Q: What does MACE-MPA-0 (machine-learned potential) give for ZnScZr2 in P4mm?
A: The bulk modulus is 74 GPa.

Q: What does DFT-HSE06 give for PbAl2ZrO6 in P-3m1?
A: The theoretical smallest direct gap is 2.352 eV.

Q: What does DFT-HSE06 give for TiAuIn2 in P4/mmm?
A: The elastic constant C13 is 83.82 GPa, the elastic constant C33 is 163.1 GPa, the elastic constant C44 is 48.05 GPa, the Poisson's ratio (Hill average) is 0.326, the longitudinal speed of sound in a polycrystal is 4.008 km/s and the transverse speed of sound in a polycrystal is 2.038 km/s.

Task: estimate the DFT (LDA) result for Cd2STe in Pmn21 (at 0.5 GPa).
Answer: theoretical band gap 0.30 eV

Task: estimate the r2SCAN+rVV10 result for Pd3O4 in Cmmm.
Answer: theoretical band gap 0.00 eV

Q: What does DFT-r2SCAN give for AgBiSTe in R3m (on the lattice of NaBiSTe) (remark: doubtful)?
A: The mean electronic relative permittivity is 15.14 and the long-wavelength refractive index (mean over directions) is 3.891.

Task: estimate the DFT-PBEsol result for TiTaW2Mo4 in P4/mmm (remark: without LO-TO splitting).
Answer: highest zone-center phonon frequency 295 cm-1

Q: What does DFT-r2SCAN give for Ru3Zn in P-6m2?
A: The formation energy is -0.02 eV/atom.

Task: estimate the HSE06+D3(BJ) result for CaMnAs in P4/nmm (remark: doubtful; without LO-TO splitting).
Answer: highest zone-center phonon frequency 243 cm-1

Q: What does BEEF-vdW give for LiNbO3-type ZnGeO3 in R3c?
A: The formation energy is -1.50 eV/atom.

Task: estimate the DFT-PBEsol result for Cd4MgSe5 in I-4m2.
Answer: hole mass (harmonic mean over directions) 0.223 m_e, shear modulus (Hill average) 15.30 GPa, Young's modulus (Hill average) 41.72 GPa, elastic constant C11 76.72 GPa and elastic constant C12 31.96 GPa

Task: estimate the WC result for Al2CO in R-3m (remark: doubtful: it includes the strain energy of another functional's geometry).
Answer: energy relative to the P-4m2 structure -40.66 meV/atom

Q: What does vdW-DF3-opt2 give for BaNi2Si2N in I4/mmm (remark: without LO-TO splitting)?
A: The highest zone-center phonon frequency is 888 cm-1.

Q: What does DFT-HSE06 give for In3AsS3 in Cm (+4.5% [001] uniaxial strain)?
A: The lowest optical phonon at the zone centre (negative if imaginary) is 38.07 cm⁻¹.

Task: estimate the GFN1-xTB (tight binding) result for WSSe in R3m ((0001)-plane biaxial strain: +1.5%) (remark: doubtful: it relaxed to a cell whose proportions differ from the given one's by over 8%).
Answer: lowest optical phonon at the zone centre (negative if imaginary) 210.8 cm⁻¹

Q: What does DFT-r2SCAN give for monoclinic VBiO4 in C2/c?
A: The lowest optical phonon at the zone centre (negative if imaginary) is 55.46 cm⁻¹.

Q: What does MS0 give for ScRuGa in P-62m?
A: The density of states within about 0.2 eV of the Fermi level is 0.519 states/eV per atom.

Task: estimate the DFT-r2SCAN result for SnZn4Te2Se3 in Cm.
Answer: hole mass (harmonic mean over directions) 0.633 m_e

Task: estimate the DFT-HSE06 result for Ba2Ag5LaSe5S in Cm.
Answer: theoretical smallest direct gap 2.134 eV

Q: What does OFR2 give for ScZn4Al in F-43m?
A: The density of states within about 0.2 eV of the Fermi level is 0.470 states/eV per atom.

Q: What does DFT-HSE06 give for Cu2HgSiSe4 in I-42m (-3% biaxial strain in the (001) plane)?
A: The volume is 22.3 Å³/atom.

Task: estimate the PET-MAD-S 1.6 (machine-learned potential) result for SiGe in P6_3mc ((10-10)-plane biaxial strain: +1%).
Answer: lowest optical phonon at the zone centre (negative if imaginary) 65.09 cm⁻¹

Task: estimate the HISS result for Mg2ZnAl6 in C2/m.
Answer: density of states within about 0.2 eV of the Fermi level 0.292 states/eV per atom

Task: estimate the DFT-HSE06 result for CuIn3Sb2Te2 in P-4m2.
Answer: theoretical band gap 0.54 eV

Q: What does MACE-MPA-0 (machine-learned potential) give for YTi2Al4 in I4/mmm?
A: The shear modulus (Hill average) is 55.51 GPa, the Young's modulus (Hill average) is 137.6 GPa, the elastic constant C11 is 148.3 GPa, the elastic constant C12 is 69.46 GPa, the elastic constant C13 is 53.08 GPa and the elastic constant C33 is 145.7 GPa.

Q: What does DFT-PBEsol give for NiGaO3 in P6_3/mmc?
A: The volume is 9.9 Å³/atom.

Task: estimate the DFT-HSE06 result for Hf2TaN in Cmmm.
Answer: formation energy -0.81 eV/atom

Q: What does DFT-PBEsol give for M'-YTaO4?
A: The volume is 12.1 Å³/atom.
When YTaO4 (P2/c) is measured, the volume is 12.22 Å³/atom (diffraction).

Task: estimate the vdW-DF-cx result for Ca2C3 in Pnnm (remark: doubtful: it includes the strain energy of another functional's geometry).
Answer: formation energy -0.10 eV/atom

Task: estimate the DFT-PBEsol result for MgZrRh in P4/nmm.
Answer: bulk modulus 89 GPa

Q: What does AM05 give for HfTi2O in Cmmm?
A: The volume is 14.1 Å³/atom.

Q: What does HSEsol+SOC give for orthorhombic WP2 ((100)-plane biaxial strain: -2%)?
A: The density of states within about 0.2 eV of the Fermi level is 0.151 states/eV per atom, the energy relative to the unstrained cell is 18.18 meV/atom and the mean in-plane stress, positive in tension is -10.36 GPa.